ScSbTe₃, 2D sheet / rev-vdW-DF2 / calculated band gap: 0.78 eV
gallium indium nitride Ga₃InN₄ in Cm, No. 8 / PBE0@PBE / calculated band gap: 2.60 eV; vs experiment: In0.25Ga0.75N (alloy, wurtzite, P63mc): band gap 2.71 eV (film, spectroscopic ellipsometry)